First-principles data

* C$_2$HCl$_5$ (No. 62), at 0.5 GPa: MACE-MPA-0+D3(BJ) (machine-learned potential) volume per atom 20.3 A^3/atom
* Sr3Y4O9 (R3): PBEsol volume per atom 15.8 A^3/atom
* HfTa$_2$Zn$_3$ (No. 123): PBEsol volume per atom 16.1 A^3/atom
* Ag$_3$AuSr$_4$ (No. 25): HSE12 volume per atom 32.3 A^3/atom
* Mo$_3$Ti (No. 166): EAM (force field) volume per atom 16.0 A^3/atom
* HfSSe$_5$Sn$_2$ (No. 156): rev-vdW-DF2 volume per atom 25.8 A^3/atom
* anticotunnite Li$_2$O, +3% biaxial strain in the (100) plane: PBEsol volume per atom 8.0 A^3/atom; vs measured: unstrained Li2O (Fm-3m): volume 8.19 Å³/atom (diffraction)
* Ge$_3$Hf$_5$ (No. 193): r2SCAN volume per atom 18.9 A^3/atom